DFT results

Crystal, Symmetry, Method, Volume [Å³ per atom], experiment
hexagonal NiSe, P6_3/mmc, r²SCAN, 15.2, volume 15.51 Å³/atom (diffraction)